DFT results

| Crystal | Symmetry | System | Functional | Remark | Result | observed |
|---|---|---|---|---|---|---|
| Cd5SeTe4 | No. 44 | - | HISS | - | calculated direct gap E_g,dir 1.689 eV; directionally averaged hole effective mass (harmonic mean) 0.274 m_e | Cd5SeTe4 (alloy, F-43m): band gap = 1.43 eV (photoluminescence) |
| Pt2AgTe3 (0001) surface | No. 164 | 15.5 Å thick layer | HSE06 | doubtful | calculated direct gap E_g,dir 0.446 eV | - |
| Sr2AgO2Br (11-20) surface | No. 166 | 6.0 Å thick layer | r²SCAN+D3(BJ) | - | calculated direct gap E_g,dir 2.373 eV | - |
| GaB2P2Sb (11-20) surface | No. 156 | 7.2 Å thick layer | HSEsol | - | calculated direct gap E_g,dir 1.236 eV | - |
| Sc2Sb2Se3Te3 | Cm | sheet, 1 layer | HSEsol+SOC | - | calculated direct gap E_g,dir 0.807 eV | - |
| BaSrZnP2 | No. 36 | - | sX-LDA | - | calculated direct gap E_g,dir 1.052 eV | - |
| KLi2AsBr6 | R-3 | (10-10) surface, 7.7 Å film | HSE03 | - | calculated direct gap E_g,dir 2.071 eV | - |
| CdAt2 | No. 166 | two-dimensional (2D) nanosheet, number of layers: 4 | rVV10 | - | calculated direct gap E_g,dir 1.204 eV | - |